DFT-r2SCAN gives B2 ScMg [Pm-3m] a formation energy of 0.0 eV per atom. r2SCAN+rVV10 predicts that orthorhombic Ca<sub>5</sub>Sb<sub>2</sub>Te<sub>2</sub> [Cmce, #64] has a formation energy of -1.5 eV per atom. DFT-PBEsol predicts that B2 CuPd has a formation energy of -0.1 eV per atom. In experiments on it, the formation enthalpy is -25.3 kJ/mol. r2SCAN+U gives monoclinic Ca<sub>3</sub>Ni<sub>3</sub>As<sub>4</sub>O<sub>16</sub> [P2<sub>1</sub>/c, #14] a formation energy of -2.0 eV per atom. DFT-r2SCAN gives rhombohedral AuNb<sub>4</sub> [R-3m, #166] a formation energy of 0.1 eV per atom. DFT-r2SCAN predicts that trigonal IrSrTeO<sub>6</sub> [P312, #149] has a formation energy of -1.6 eV per atom. r2SCAN+rVV10 gives monoclinic K<sub>5</sub>P<sub>3</sub>O<sub>10</sub> [C2/c, #15] a formation energy of -2.5 eV per atom. r2SCAN+rVV10 gives MgCdS2 [Pmc21] a formation energy of -1.2 eV per atom. DFT-r2SCAN predicts that full-Heusler SnZrCo<sub>2</sub> has a formation energy of -0.4 eV per atom. HSEsol predicts that Tl24PbMg3Cl32 [Pm-3m] has a formation energy of -1.2 eV per atom. DFT-r2SCAN gives hexagonal Co<sub>3</sub>ZrB<sub>2</sub> [P6/mmm, #191] a formation energy of -0.5 eV per atom. DFT-PBEsol predicts that HoNiSb2 [P4/nmm] has a formation energy of -0.7 eV per atom.